## Ba₂InOSr (space group P4/mmm), substitutional Zr on the Ba site (Zr_Ba), 1 out of 12
r2SCAN meta-GGA results
lattice constant a: 5.480 Å
lattice constant c: 5.144 Å
mean distance from the doped site to its 2 nearest neighbours: 2.090 Å
change in volume per atom: -2.524 %

## cubic antiperovskite Ba₃NSn
r2SCAN meta-GGA results
lattice constant a: 5.535 Å

## CrPt₇ (space group Fm3̄m)
DFT (PBEsol) results
lattice constant a: 7.794 Å

## IrPtRh₂ (space group P4/mmm), substitutional Au on the Rh site (Au_Rh), 1 out of 16
r2SCAN meta-GGA results
lattice constant a: 2.720 Å
lattice constant c: 7.754 Å
mean distance from the doped site to its 12 nearest neighbours: 2.767 Å
change in volume per atom: 0.803 %

## Li₇O₆Ta (space group R3), substitutional Si on the Li site (Si_Li) (site 3 of 3), doped with 3.57% silicon
HSE06 hybrid DFT results
lattice constant a: 5.517 Å
lattice constant c: 14.74 Å
change in volume per atom: 3.333 %

## As2Sb2Te3 (space group C2/m)
rVV10 results
lattice constant a: 7.334 Å
lattice constant b: 4.243 Å
lattice constant c: 13.91 Å
density: 6.051 g/cm³
mean distance to the nearest neighbour: 2.969 Å
mean distance from Te to its 6 nearest neighbours: 3.217 Å

## Fe5NiB6 (space group Amm2)
DFT (PBEsol) results
lattice constant a: 9.068 Å
lattice constant b: 2.796 Å
lattice constant c: 7.286 Å

## In2Ga2As3Sb (space group Fmm2), Ge substituting for Sb, 1 in 4
r2SCAN meta-GGA results
lattice constant a: 8.375 Å
lattice constant b: 8.453 Å
lattice constant c: 12.06 Å
mean distance from the doped site to its 4 nearest neighbours: 2.528 Å
change in volume per atom: -1.356 %

## O₂RbYb (space group R3̄m)
r2SCAN meta-GGA results
lattice constant a: 3.426 Å
lattice constant c: 19.42 Å
observed: a = 3.41, c = 19.24 Å (diffraction)

## At₂Bi₃LiO₄ (space group C2), substitutional N on the O site (N_O), 1 out of 12
r2SCAN meta-GGA results
lattice constant a: 5.605 Å
lattice constant b: 14.30 Å
lattice constant c: 5.600 Å
mean distance from the doped site to its 4 nearest neighbours: 2.171 Å
change in volume per atom: 2.614 %

## AlCoHf (space group P31m), substitutional Ru on the Co site (Ru_Co) (9-fold site), 1 out of 9
r2SCAN meta-GGA results
lattice constant a: 6.906 Å
lattice constant c: 3.342 Å
mean distance from the doped site to its 9 nearest neighbours: 2.701 Å
change in volume per atom: 1.205 %

## monoclinic arsenic telluride
rVV10 results
lattice constant a: 14.55 Å
lattice constant b: 4.136 Å
lattice constant c: 10.18 Å
β of the conventional cell: 96.54 °
observed: a = 14.4 Å (300 K, on the paper's own axes)

## Hf₅In₂Nb (space group I4/mmm)
r2SCAN meta-GGA results
lattice constant a: 4.369 Å
lattice constant c: 18.11 Å
density: 11.67 g/cm³
mean distance to the nearest neighbour: 3.090 Å
shortest distance between two atoms: 3.090 Å

## ordered K₀.₅Na₀.₅MgBi (space group P4mm)
DFT (PBEsol) results
lattice constant a: 4.773 Å
lattice constant c: 8.151 Å
density: 4.727 g/cm³
mean distance to the nearest neighbour: 3.145 Å
mean distance from K to its 9 nearest neighbours: 3.637 Å

## Cs₂S₂Se (space group Cmc2₁), substitutional O on the S site (O_S), 1 out of 12
HSE06 hybrid DFT results
lattice constant a: 7.813 Å
lattice constant b: 11.08 Å
lattice constant c: 8.365 Å
mean distance from the doped site to its nearest neighbour: 1.754 Å
change in volume per atom: -1.359 %

## Si₃Y₅ (space group P6₃/mcm), substitutional Na on the Si site (Na_Si), doped with 8.33% sodium
r2SCAN meta-GGA results
lattice constant a: 8.511 Å
lattice constant c: 6.393 Å
mean distance from the doped site to its 11 nearest neighbours: 3.300 Å
change in volume per atom: 1.614 %

## La2Zn6Ge3 (space group P-62m), Ga substituting for Zn (7-fold site), 1 in 18
r2SCAN meta-GGA results
lattice constant a: 7.689 Å
lattice constant c: 4.132 Å
mean distance from the doped site to its 7 nearest neighbours: 2.765 Å
change in volume per atom: 0.318 %

## BaThP2O8 (space group C2/c)
HSE06 hybrid DFT results
lattice constant a: 12.76 Å
lattice constant b: 5.448 Å
lattice constant c: 9.627 Å

## AuCo₂Sn (space group Pmmm), substitutional Fe on the Co site (Fe_Co) (site 1 of 2), +1% (100) epitaxial strain ({110} in tetragonal indexing), dopant fraction 1/16
DFT (PBEsol) results
lattice constant a: 3.556 Å
lattice constant b: 3.965 Å
lattice constant c: 4.033 Å
mean distance from the doped site to its 12 nearest neighbours: 2.734 Å
change in volume per atom: 0.223 %

## Ta3N5 (space group Cmcm), Sn substituting for Ta (site 2 of 2), 1 in 18
r2SCAN meta-GGA results
lattice constant a: 3.876 Å
lattice constant b: 10.31 Å
lattice constant c: 10.30 Å
mean distance from the doped site to its 6 nearest neighbours: 2.161 Å
change in volume per atom: 0.655 %

## L12 NbRu₃, substitutional Pd on the Ru site (Pd_Ru), 1 out of 24
r2SCAN meta-GGA results
lattice constant a: 3.873 Å
mean distance from the doped site to its 12 nearest neighbours: 2.761 Å
change in volume per atom: 0.154 %

## MoBr₃ (molybdenum tribromide) (space group Pmmn)
rVV10 results
lattice constant a: 6.125 Å
lattice constant b: 11.38 Å
lattice constant c: 6.575 Å
observed: a = 6.077, b = 11.442, c = 6.605 Å (X-ray diffraction, on the paper's own axes)

## Cu₃MnTi₈ (space group P4/mmm), substitutional Ni on the Cu site (Ni_Cu) (site 1 of 2), 1 out of 12
r2SCAN meta-GGA results
lattice constant a: 2.948 Å
lattice constant c: 20.66 Å
mean distance from the doped site to its 12 nearest neighbours: 2.754 Å
change in volume per atom: -0.304 %

## Cd₂MgTe₆Zn₃ (space group Pmm2), substitutional Cl on the Te site (Cl_Te) (site 3 of 6), 1 out of 12
r2SCAN meta-GGA results
lattice constant a: 4.477 Å
lattice constant b: 4.512 Å
lattice constant c: 18.90 Å
mean distance from the doped site to its 4 nearest neighbours: 2.861 Å
change in volume per atom: 0.767 %

## Cd₃Cl₂O₂ (space group P2₁/c)
r2SCAN meta-GGA results
lattice constant a: 6.435 Å
lattice constant b: 6.750 Å
lattice constant c: 6.700 Å
density: 5.582 g/cm³
mean distance to the nearest neighbour: 2.310 Å
β of the conventional cell: 115.9 °

## Ta₂O₅ (tantalum pentoxide) (space group Cmmm), substitutional vanadium on the Ta site, 1 out of 8
HSE06 hybrid DFT results
lattice constant a: 3.806 Å
lattice constant b: 12.83 Å
lattice constant c: 3.881 Å
mean distance from the doped site to its 6 nearest neighbours: 1.918 Å
change in volume per atom: -1.384 %

## O₄SbSc (space group Cmmm)
HSE06 hybrid DFT results
lattice constant a: 6.581 Å
lattice constant b: 6.879 Å
lattice constant c: 3.127 Å
density: 5.412 g/cm³
mean distance to the nearest neighbour: 1.988 Å
mean distance from Sb to its 6 nearest neighbours: 1.994 Å

## CaF2-type nickel disilicide, substitutional vanadium on the Si site, doped with 2.5% vanadium
r2SCAN meta-GGA results
lattice constant a: 5.386 Å
mean distance from the doped site to its 4 nearest neighbours: 2.462 Å
change in volume per atom: 0.138 %

## chalcopyrite zinc germanium arsenide, substitutional Re on the Zn site (Re_Zn), 1 out of 8
r2SCAN meta-GGA results
lattice constant a: 5.681 Å
lattice constant c: 11.25 Å
mean distance from the doped site to its 4 nearest neighbours: 2.371 Å
change in volume per atom: 0.677 %

## Al₄CuIr₃La₂ (space group C222)
r2SCAN meta-GGA results
lattice constant a: 5.983 Å
lattice constant b: 5.984 Å
lattice constant c: 10.52 Å

## HfCr3 (space group C2/m)
r2SCAN meta-GGA results
lattice constant a: 8.645 Å
lattice constant b: 4.991 Å
lattice constant c: 8.337 Å

## Nb5W (space group Cmmm)
r2SCAN meta-GGA results
lattice constant a: 4.621 Å
lattice constant b: 14.01 Å
lattice constant c: 3.264 Å